Simulation summary

DFT (PBEsol) gives cinnabar-phase HgSe (space group P3121) a V/N of 23.0 Å³ per atom. When HgSe (F-43m) is measured, the volume is 28.15 Å³/atom (diffraction).